Calculated properties

face-centered cubic Ni | revPBE | Debye temperature from elastic constants: 471.4 K [experiment: Debye temperature 440 K (calorimetric, low-temperature limit)]
SiSn (Pmm2) | DFT-PBEsol | Debye temperature from elastic constants: 285.1 K
LiLaCdSb2 (Pmmm) | DFT-PBEsol | Debye temperature from elastic constants: 228.3 K
NiS (Fm-3m) | DFT-PBEsol | Debye temperature from elastic constants: 434.2 K | c11: 224.2 GPa | c12: 104.9 GPa | c13: 136.2 GPa | c33: 203.5 GPa | c44: 86.76 GPa [experiment: NiS (P63/mmc): Debye temperature 373 K (calorimetric, low-temperature heat capacity)]
B1 CrN | DFT-PBEsol (remark: not the ground state) | Debye temperature from elastic constants: 611.7 K
body-centered tetragonal C | DFT (LDA) | Debye temperature from elastic constants: 2043 K [experiment: C (diamond, Fd-3m): Debye temperature 2200 K (approximate)]
HfGeO4 (P-421m) | DFT-r2SCAN | Debye temperature from elastic constants: 588.8 K
ferrite (Fe) | DFT-PBE | Debye temperature from elastic constants: 476.4 K [experiment: Debye temperature 470 K (compiled low-temperature limit)]
InGa3As2Sb2 (Amm2) | DFT-PBE | Debye temperature from elastic constants: 253.5 K
CoPtAl2 (Fm-3m), on the lattice of CoNiAl2 | DFT-r2SCAN | Debye temperature from elastic constants: 507.2 K
TaMo2 (P-3m1) | DFT-PBEsol | Debye temperature from elastic constants: 381.4 K
CaMgAsI (Pmm2) | DFT-PBE | Debye temperature from elastic constants: 124.8 K
CsKCdSe2 (P-4m2) | DFT-r2SCAN | Debye temperature from elastic constants: 144.0 K
CuSbBr4 (P2/m) | DFT (LDA) | Debye temperature from elastic constants: 156.8 K
fcc Co | WC | Debye temperature from elastic constants: 521.1 K [experiment: Debye temperature 410 K (cubic)]
Ga6AsSb5 (Cm) | PET-OMAD-S (machine-learned potential) | Debye temperature from elastic constants: 245.8 K
Al4PAsSb2 (Cm) | PET-OMAD-S (machine-learned potential) | Debye temperature from elastic constants: 332.5 K
InScN2 (Cm) | DFT-PBEsol | Debye temperature from elastic constants: 396.1 K
In7P6As (Cm) | PET-MAD-S 1.6 (machine-learned potential) | Debye temperature from elastic constants: 274.2 K
SiGe (P-6m2) | DFT-r2SCAN | Debye temperature from elastic constants: 474.2 K
NaCu3O2 (R-3m) | DFT-PBEsol | Debye temperature from elastic constants: 165.0 K
In2B3P5 (Imm2) | PET-OMAD-S (machine-learned potential) | Debye temperature from elastic constants: 504.5 K
ZnSnAs2 (P-4m2) | SevenNet-l3i5 (machine-learned potential) | Debye temperature from elastic constants: 214.5 K [experiment: ZnSnAs2 (I-42d): Debye temperature 271.1 K (low-temperature limit)]
Ga4NAs2Sb (Pmm2) | PET-OMAD-S (machine-learned potential) | Debye temperature from elastic constants: 301.1 K